Task: estimate the GGA-PBEsol result for a (1 0 0)-oriented surface of FeSO<sub>4</sub> (ferrous sulphate) in Pmn2<sub>1</sub> (11.9 Å thick film) (remark: not the ground state).
Answer: electron affinity χ 5.0 eV

Q: What does r2SCAN+rVV10 give for copper-site lead in chalcopyrite CuBS<sub>2</sub> (sublattice concentration 1/8)?
A: The substitutional energy is 4.7 eV.

Q: What does HSE give for the (101) surface of MoIr in P4/mmm (8.9 Å film)?
A: The calculated electronic band gap is 0.0 eV.
In the lab, bulk MoIr (Pmma) shows a band gap of 0 eV (a metal, no gap).

Q: What does HSE give for PdSn(10-10) in P6<sub>3</sub>/mmc (3.5 Å thick film) (remark: doubtful: it includes the strain energy of another functional's geometry)?
A: The E<sub>surf</sub> is 0.9 J/m2.

Task: estimate the GGA-PBEsol result for FeRh<sub>2</sub>Ge(1 0 0) in I4/mmm (4.0 Å thick film).
Answer: mean distance to the closest neighbouring atom 2.522 angstrom, slab thickness between the outermost nuclei 2.062 angstrom and separation of the closest pair of atoms 2.518 angstrom

Q: What does r²SCAN give for hexagonal Mn<sub>3</sub>Sn in P6<sub>3</sub>/mmc?
A: The density of states N(E) averaged over approximately E<sub>F</sub> ± 0.4 eV is 0.743 states/eV per atom, the spin polarization near the Fermi level is -48.39 % and the largest local spin magnetic moment μ<sub>spin</sub> is 3.848 μ_B.
In the lab, Mn3Sn (P63/mmc) shows an ordered moment of 3 μB (hexagonal, AB-stacked breathing kagome, for Mn, neutron diffraction).

Task: estimate the HSE result for IrCo in R-3m (remark: doubtful: it includes the strain energy of another functional's geometry).
Answer: E<sub>form</sub> 0.0 eV/atom

Task: estimate the SevenNet-l3i5 (machine-learned potential) result for YPdGe<sub>2</sub> in Cmcm.
Answer: average volume per atom 20 Å^3/atom

Task: estimate the PET-OMAD-S (machine-learned potential) result for ordered Mg<sub>0.75</sub>Zn<sub>0.25</sub>MoO<sub>4</sub> in C2.
Answer: largest normal-mode wavenumber at the simulation cell's Brillouin-zone center 870.0 1/cm and formation energy referenced to the P2/c phases of ZnMoO<sub>4</sub> and MgMoO<sub>4</sub> -0.340 meV/atom

Q: What does PET-OMAD-S (machine-learned potential) give for arsenic-site germanium in Ta<sub>4</sub>C<sub>2</sub>SbAs in P-6m2 (sublattice concentration 1/4)?
A: The substitutional energy is 0.4 eV.

Q: What does PET-MAD-S 1.6 (machine-learned potential) give for W5GeSi9 in I4mm?
A: The E<sub>form</sub> is -0.3 eV/atom.

Task: estimate the r²SCAN result for Cu3Au-type MnNi<sub>3</sub>(3 1 1) (5.3 Å thick film).
Answer: net magnetic moment μ 1.6 Bohr magnetons per atom